DFT results

zinc-blende ZnS, +1% uniaxial strain along [110] by r2SCAN meta-GGA -> cell volume per atom 19.6 Å3/atom; vs experiment: unstrained ZnS (F-43m): volume = 19.09 Å³/atom (diffraction)